DFT results

Task: estimate the r2SCAN result for titanium ruthenium silicide (TiRu₅Si₄) (P4/mmm) (remark: without LO-TO splitting).
Answer: ω_max(Γ) 468 cm⁻¹

Q: What does mBEEF give for lanthanum silver silicide (LaAgSi) (I4₁md)?
A: The mean density of states in a window of roughly ±0.2 eV centred on EF is 0.590 states/eV per atom.

Q: What does GAM give for Ga2SbS4 (I4/m)?
A: The mean density of states in a window of roughly ±0.2 eV centred on EF is 0.711 states/eV per atom.

Q: What does r2SCAN give for Cd2Hg2SeTe3 (P3m1)?
A: The softest optical mode frequency at q = 0 (negative if unstable) is 18.40 cm⁻¹.

Task: estimate the r²SCAN+D3(BJ)-ATM result for Li₄Zn₄AsP₃ (Cm).
Answer: calculated band gap 1.53 eV

Q: What does DD-RSH-CAM give for Cs2Ca2AsSb (P4mm)?
A: The calculated band gap is 2.57 eV.

Q: What does PBEsol give for cadmium zinc tungsten oxide (CdZn₃W₄O₁₆) (P2) (ε_biax = +1% in the (100) plane)?
A: The static k value is 20.2.

Q: What does HSEsol give for titanium vanadium silicide (TiVSi) (P4/nmm) (+2% axial strain in the [100] direction)?
A: The volume is 13.8 Å³/atom.

Task: estimate the PET-OMAD-S (machine-learned potential) result for intermetallic ZnLi₃ (Pm3̄m) (cell parameters taken from ZnAg₃).
Answer: softest optical mode frequency at q = 0 (negative if unstable) 192.2 cm⁻¹

Q: What does HSE06+D3(BJ) give for cadmium tin oxide (CdSn₃O₄) (Amm2) (ε_biax = +1% in the (001) plane)?
A: The volume is 16.5 Å³/atom.

Task: estimate the MS1 result for Mg₃BN₃ (P4/mmm) (-2.4% axial strain in the [110] direction).
Answer: volume 10.6 Å³/atom
As measured, unstrained Mg3BN3 (P63/mmc) has a volume of 12.46 Å³/atom (diffraction).

Task: estimate the PBE0-1/3 result for Ga₂AlAsSe₂S (Cm).
Answer: compression modulus 42 GPa

Task: estimate the SevenNet-l3i5 (machine-learned potential) result for magnesium iron oxide (Mg₃FeO₄) (Pm3̄m) (remark: not the ground state).
Answer: volume 9.8 Å³/atom

Q: What does HSE06 give for Zr₃ZnPtNiAl₃ (P6̄)?
A: The calculated band gap is 0.00 eV.

Task: estimate the LDA result for indium manganese phosphide (InMnP) (P4/nmm) (remark: doubtful: it includes the strain energy of another functional's geometry).
Answer: E_f -0.17 eV atom⁻¹

Q: What does PET-MAD-S 1.6+D3(BJ) (machine-learned potential) give for Bi₂STeCl₂ (P3m1) (-1% axial strain in the [0001] direction)?
A: The softest optical mode frequency at q = 0 (negative if unstable) is 21.94 cm⁻¹.